DFT results

ZrSnS4 in P2/m, nanosheet, 2 layers | HSE06 | theoretical band gap 1.0 eV
Sb2SSeTe in Pm, nanosheet, 3 layers | PBEsol+D3(BJ) (remark: doubtful: the gap is so narrow that the bands may be crossed or inverted) | theoretical band gap 0.1 eV
PbI2 in P63mc, sheet, 3 layers | HSE06@PBE | theoretical band gap 3.0 eV; vs expt.: bulk PbI2 (4-layer polytype, P63mc): band gap 2.54 eV (1.5 K)
TiV3O8 in C2/m | PBEsol | theoretical band gap 0.0 eV
In2GaP3 in P3m1, (11-20)-oriented surface, 4.1 Å film | HSE06@PBE | theoretical band gap 2.5 eV
GaAl2N3 in Imm2, (010)-oriented surface, 4.7 Å film | HSE06@PBE | theoretical band gap 2.7 eV; vs expt.: GaAl2N3 (alloy, P63mc): band gap 4.87 eV (film, optical transmittance and reflectance)
CdSnP2 chalcopyrite, (110)-oriented surface, 6.3 Å film | HSE06@PBE | theoretical band gap 1.1 eV; vs expt.: bulk CdSnP2 (chalcopyrite, I-42d): band gap 1.15 eV
WSSe in R3m, sheet, 4 layers | LDA (remark: doubtful: so small a gap may close between the k-points) | theoretical band gap 0.1 eV; vs expt.: WSSe (R3m): optical gap 1.77 eV (film, 1 layer, 295 K, micro-photoluminescence peak)
BiSb3Se4Te2 in Pm, nanosheet, 1 layer | SCAN | theoretical band gap 1.0 eV
orthorhombic GeS in Pnma, sheet, 3 layers | HSE06@PBE | theoretical band gap 2.0 eV; vs expt.: GeS (Pnma): band gap 1.6 eV (nanostructure, 60 layers, absorption edge)
AgGaO2 in P3m1, (11-20)-oriented surface, 6.2 Å film | PBE | theoretical band gap 0.9 eV; vs expt.: bulk AgGaO2 (α, R-3m): band gap 2.4 eV
ordered Sr2ScTa0.5Nb0.5O6 in I4/mmm | optB86b-vdW | theoretical band gap 1.0 eV
SiC in P-6m2, nanosheet, 2 layers | PBE0@PBE | theoretical band gap 3.5 eV; vs expt.: bulk SiC (hexagonal, P63mc): band gap 3.0 eV (293 K)
CsRbSnBr6 in F-43m | HSE06@PBE | theoretical band gap 2.4 eV
CdCl2 in R-3m | HSE06@PBE | theoretical band gap 4.7 eV; vs expt.: band gap 6.4 eV (single crystal, near-normal-incidence reflectance)
GeSi2 in P3m1, (11-20) surface, 3.9 Å film, hydrogen-capped | LDA | theoretical band gap 2.0 eV